DFT results

ZrTiN₂ (P4/mmm), ε_biax = +0.75% in the (100) plane by PBE => volume 11.1 Å³/atom
AuNiO2 (P63/mmc), -3% uniaxial strain along [1-100] by PBEsol => volume 11.0 Å³/atom
rutile SnO2 (P42/mnm), -3% uniaxial strain along [001] by PET-OMat-S (machine-learned potential) => lowest optical phonon at the zone centre (negative if imaginary) 99.56 cm⁻¹
W2F5 (C2/c) by PBEsol => density of states within about 0.4 eV of the Fermi level 0.661 states/eV per atom
copper monoselenide (P4/nmm) by PBE+D3(BJ) => density of states within about 0.2 eV of the Fermi level 0.680 states/eV per atom
B1 lithium hydride, [111] axis strained by +2%, remaining dimensions unchanged by GW (G0W0 from PBEsol) => theoretical band gap 4.74 eV
TiSiCSn (Pmm2) by rSCAN (remark: doubtful: it includes the strain energy of another functional's geometry) => formation energy 0.39 eV/atom
ZrCu (P4/nmm) by PBE => volume 17.5 Å³/atom
cubic PTO (Pm3̄m) by MACE-MPA-0 (machine-learned potential) => lowest optical phonon at the zone centre (negative if imaginary) -176.2 cm⁻¹
HfZr2S6 (P-3m1) by MACE-MPA-0 (machine-learned potential) => volume 18.4 Å³/atom
Y₃CF₅ (P6̄2m) by PET-OMAD-S (machine-learned potential) => volume 14.2 Å³/atom
anatase hafnia, under biaxial strain of +1% in the (001) plane, other dimensions fixed by GW (G0W0 from PBEsol) => theoretical smallest direct gap 6.631 eV; vs experimental value: unstrained HfO2 (monoclinic, P21/c): smallest direct gap = 5.61 eV (powder, 300 K, diffuse reflectance)
KSn₂AsBr₂ (P6̄m2) by rev-vdW-DF2 (remark: doubtful) => shear modulus (Hill average) 12.90 GPa, Young's modulus (Hill average) 33.94 GPa, elastic constant C11 40.25 GPa, elastic constant C12 23.94 GPa, elastic constant C13 22.68 GPa, elastic constant C33 60.37 GPa
molybdenum ditelluride, two-dimensional structure by MS2 => electron affinity 3.78 eV
MgIn2GeO6 (P-6m2), at 8 GPa by HSE06@PBE => theoretical smallest direct gap 2.136 eV
La₂ReO₅ (I4/m), -0.5% uniaxial strain parallel to [110] by PET-OMAD-S (machine-learned potential) => volume 15.1 Å³/atom
MoReSe₄ (P6̄m2), at a pressure of 1.5 GPa by r²SCAN+rVV10 => theoretical band gap 0.00 eV
Zn₃S₂Se (Cc), -2.4% uniaxial strain parallel to [100] by PET-OMat-S (machine-learned potential) => energy relative to the unstrained cell 3.246 meV/atom, uniaxial stress, positive in tension -2.016 GPa
SnSi₇Ge₈ (Pm), ε_biax = -1% in the (100) plane by PBEsol => longest distance from Si to its first shell of neighbours 2.431 Å, strain normal to the (100) plane 0.645 %
RhCoAl₄ (P4/mmm) by PBEsol (remark: without LO-TO splitting) => highest zone-center phonon frequency 406 cm-1
CuAlNBr (R3m) by PET-OMat-S (machine-learned potential) => shear modulus (Hill average) 18.03 GPa, Young's modulus (Hill average) 47.55 GPa, elastic constant C11 115.9 GPa, elastic constant C12 51.12 GPa, elastic constant C13 13.94 GPa, elastic constant C33 51.70 GPa
MoRu (P3̄m1) by r2SCAN => density of states within about 0.2 eV of the Fermi level 0.979 states/eV per atom
Na₃Cl₂Br (P6̄m2), ε_biax = -3% in the (0001) plane by GW (G0W0 from PBE) => theoretical band gap 6.37 eV
Mg₅S₄Se (R3m) by PBE => volume 23.8 Å³/atom